DFT results

Compound & Symmetry & Case & lab value & Method & Result \\
\hline
rhombohedral ScIn2AlO6 & No. 146 & lead replacing scandium (Pb_Sc), substituted fraction x = 1/4 & - & DFT-PBEsol & lattice constant a 5.325 Å; lattice constant c 14.04 Å; mean distance from the doped site to its 6 nearest neighbours 2.303 Å; change in volume per atom 1.725 % \\
carbon & - & substitutional boron (B_C) in a sheet, in-plane biaxial strain ε = +3.2%, substitution fraction 1/32 & - & DFT-PBEsol & lattice constant a 2.541 Å; height between the outermost atoms 0.000 Å; mean distance from the doped site to its 3 nearest neighbours 1.539 Å; change in area per atom 0.000 % \\
wurtzite magnesium telluride & - & (0001) biaxial strain, ε∥ = -0.5% & unstrained MgTe (P63mc): a = 4.54, c = 7.395 Å & DFT-PBE & lattice constant a 4.585 Å; lattice constant c 7.529 Å \\
tetragonal TiRuO4 & No. 113 & nitrogen replacing oxygen (N_O) (next to 1 Ru and 2 Ti), 6.25% N-doped & - & DFT-r2SCAN & lattice constant a 4.636 Å; lattice constant c 5.915 Å; mean distance from the doped site to its 3 nearest neighbours 2.061 Å; change in volume per atom 1.147 % \\
trigonal In2GaAs3 & No. 156 & germanium replacing arsenic (Ge_As) (site 4 of 6), 16.7% Ge-doped & - & DFT-PBEsol & lattice constant a 4.191 Å; lattice constant c 20.87 Å; mean distance from the doped site to its 4 nearest neighbours 2.515 Å; change in volume per atom 0.125 % \\
trigonal NbReSi & No. 157 & - & - & DFT-r2SCAN & lattice constant a 6.829 Å; lattice constant c 3.307 Å \\
rhombohedral lithium metaantimonate & No. 148 & - & c = 14.57 Å (powder) & DFT-r2SCAN & lattice constant a 5.211 Å; lattice constant c 14.44 Å; density 5.186 g/cm³; mean distance to the nearest neighbour 1.994 Å; shortest distance between two atoms 1.978 Å \\
tetragonal MgTaNbO6 & No. 113 & molybdenum replacing niobium (Mo_Nb), substituted fraction x = 1/4 & - & DFT-r2SCAN & lattice constant a 4.709 Å; lattice constant c 9.213 Å; mean distance from the doped site to its 6 nearest neighbours 1.976 Å; change in volume per atom -0.471 % \\